Simulation summary

| compound | symmetry | case | functional | remark | result | expt. |
|---|---|---|---|---|---|---|
| InGaN2 | P4/mmm | - | GFN1-xTB (tight binding) | - | average volume per atom 12.6 Å^3/atom | - |
| alpha-Ti | P6_3/mmc | - | PBE | - | average volume per atom 17.3 Å^3/atom | volume = 17.66 Å³/atom (diffraction) |
| TiVSi4 | Amm2 | (010) surface, 3.5 Å film | PW91 | - | electron work function 4.57 eV | - |
| Ga2AlBP4 | Cm | - | vdW-DF-cx | doubtful: it includes the strain energy of another functional's geometry | formation enthalpy -0.32 eV/atom | - |
| Ge | P4_32_12 | (001) surface, 10.5 Å film, hydrogen-capped | HSE06@PBE | - | computed smallest valence-to-conduction band gap at the same k-point 1.846 eV | - |
| half-Heusler ZrPtSn | - | (110) surface, 6.8 Å film | PBE | - | electron work function 4.20 eV | - |
| PdIn2 | I4/mmm | (010) surface, 9.1 Å film | WC | - | computed Eg 0.00 eV | - |
| Bi2Te3 | R-3m | freestanding sheet, 3 layers | HSE06@PBE | - | E_vac − E_CBM 4.29 eV | Bi2Te3 (R-3m): electron affinity = 5.2 eV |
| VTiCN | R3m | (11-20) surface, 7.4 Å film | PBE | - | mean density of states in a window of roughly ±0.2 eV centred on EF 0.550 states/eV per atom | - |
| Y2In2AlGa3O12 | R3 | - | SevenNet-l3i5+D3(BJ) (machine-learned potential) | - | bulk modulus B0 172 GPa | - |
| Mg2Ge3O8 | C2/m | - | r2SCAN | - | cell parameter a 9.882 Å; cell length b 5.696 Å; c lattice constant 4.892 Å; crystal density 4.870 g cm⁻³; average nearest-neighbor distance 1.893 Å; conventional unit-cell parameter β 102.3 degrees | - |
| Pd3PtGe2Si2 | Pm | - | PBE | - | mean density of states in a window of roughly ±0.4 eV centred on EF 0.269 states/eV per atom | - |
| LaB2C2 | C2/m | neutral B interstitial, 30-atom cell | PBE | - | mean density of states in a window of roughly ±0.4 eV centred on EF 0.181 states/eV per atom | - |
| NaBeAs | P6_3/mmc | - | HSEsol | - | computed Eg 2.01 eV | - |
| CoAg | P4/mmm | - | r2SCAN+rVV10 | - | computed Eg 0.00 eV | - |
| In2GaN2As | C2 | O substituting for N (next to 2 Ga and 2 In), 1 in 10 | PBEsol | - | mean density of states in a window of roughly ±0.4 eV centred on EF 0.115 states/eV per atom | - |
| fcc Al | - | (001) surface, 8.0 Å film | WC | doubtful: it includes the strain energy of another functional's geometry | specific surface energy 1.10 J/m² | Al (Fm-3m): mean surface energy = 0.98 J/m² |
| ThAu2Al2 | P4/nmm | V_Au^{×} (4-fold site), 30-atom cell | r2SCAN | - | mean radial displacement of the defect's first coordination shell (positive outward) -0.142 Å; maximum atomic displacement in the host lattice 0.144 Å | - |
| GeBi2Te4 | R-3m | - | rev-vdW-DF2 | - | computed Eg 0.50 eV | band gap = 0.18 eV |
| BaHfN2 | R3m | (11-20) surface, 3.6 Å film | optB88-vdW | - | specific surface energy 0.77 J/m² | - |
| Sc2Al3InN6 | C2/m | - | PET-MAD-S 1.6 (machine-learned potential) | - | average volume per atom 10.2 Å^3/atom | - |
| IrAl3 | Pm-3m | - | r2SCAN | - | computed Eg 0.00 eV | - |
| Ni | Fm-3m | (001) surface, 5.2 Å film | MEAM (force field) | - | specific surface energy 1.94 J/m² | Ni (Fm-3m): mean surface energy = 1.9 J/m² |
| Li5TlIn | R3m | (11-20) surface, 11.4 Å film | LDA | - | average nearest-neighbor distance 2.686 Å; geometric slab thickness excluding atomic radii 9.379 Å; smallest interatomic separation 2.614 Å | - |